hybrid DFT (HSE06) gives TlLiF4 (space group I4_1/a) a computed E_gap of 4.73 eV.
r2SCAN+rVV10 predicts that BiSnCs (space group Imm2) has a computed E_gap of 0.72 eV.
hybrid DFT (HSE06) predicts that YLuNCl3 (space group P2_1/m) has a computed E_gap of 4.11 eV.
r2SCANh gives TaK3S4 (space group Pnma) a computed E_gap of 3.75 eV.
DFT (r2SCAN) predicts that W2AgTlO8 (space group P2) has a computed E_gap of 0.81 eV.
r2SCAN+rVV10 predicts that CuBaLiS2 (space group P4/nmm) has a computed E_gap of 0.94 eV.
rev-vdW-DF2 predicts that Cs3ScBr6 (space group R-3) has a computed E_gap of 3.34 eV.
hybrid DFT (HSE06) predicts that Ar3Rb2K4Te3 (space group I4/mmm) has a computed E_gap of 3.20 eV.
r2SCAN+rVV10 gives PbMn2O6C (space group R3) a computed E_gap of 0.78 eV.
r2SCAN+rVV10 predicts that RbLu2ScO5 (space group R3m) has a computed E_gap of 3.53 eV.
hybrid DFT (HSE06) predicts that ZnPtTe2 (space group P42/mmc) has a computed E_gap of 0.72 eV.
hybrid DFT (HSE06) gives Pd3S4Cl2 (space group C2/m) a computed E_gap of 1.31 eV.
DFT (r2SCAN) predicts that PbPu3B (space group Pm-3m) has a computed E_gap of 0.00 eV.
hybrid DFT (HSE06) gives PbCaF6 (space group Fm-3m) a computed E_gap of 5.99 eV.
hybrid DFT (HSE06) gives Pb2CaTeO6 (space group R-3) a computed E_gap of 4.34 eV.
DFT (r2SCAN) gives PrKSiS4 (space group P2_1) (remark: 4f levels left out) a computed E_gap of 3.06 eV.
DFT (PBE) predicts that PbSb2O6-type SrSb2O6 (space group P-31m) has a computed E_gap of 2.80 eV. When it is measured, the band gap is 5.0 eV (powder, optical).
hybrid DFT (HSE06) predicts that LaAu3O3 (space group R-3c) has a computed E_gap of 2.81 eV.
DFT (r2SCAN) predicts that RuMnBr5 (space group Cm) has a computed E_gap of 0.44 eV.
hybrid DFT (HSE06) gives TlCs2Cl6 (space group Fm-3m) a computed E_gap of 0.00 eV.
DFT (r2SCAN) predicts that Na2GeSi (space group C2/c) has a computed E_gap of 1.25 eV.
DFT (r2SCAN) predicts that Ta2BaNaO6 (space group P6_3/mmc) has a computed E_gap of 0.00 eV.
r2SCAN+U+rVV10 predicts that WMnZnBr7 (space group C2/m) has a computed E_gap of 3.47 eV.
DFT (r2SCAN) predicts that AgSrF4 (space group I4/mcm) has a computed E_gap of 1.39 eV.
hybrid DFT (HSE06) gives TlS (space group Immm) a computed E_gap of 1.39 eV. As measured, TlS (I4/mcm) has a band gap of 0.94 eV (thermal gap from electrical transport).
hybrid DFT (HSE06) gives ordered Cs0.75Rb0.25Br (space group Im-3m) a computed E_gap of 5.51 eV.
GW (G0W0@r2SCAN) gives LiAs (space group P2_1/c) a computed E_gap of 1.20 eV.
hybrid DFT (HSE06) predicts that TiZnBi2O6 (space group I4mm) has a computed E_gap of 2.73 eV.
hybrid DFT (HSE06) gives ordered MnSe0.4S0.6 (space group R-3m) a computed E_gap of 2.33 eV.
r2SCAN+rVV10 gives MnVS2 (space group R3m) a computed E_gap of 1.00 eV.
hybrid DFT (HSE06) gives AlMn3TlO8 (space group Cm) a computed E_gap of 1.84 eV.
an optimally tuned hybrid with spin-orbit coupling predicts that Hg3S2I2 (space group I2_13) has a computed E_gap of 3.04 eV. In the lab, Hg3S2I2 (Imma) shows a band gap of 2.25 eV (indirect).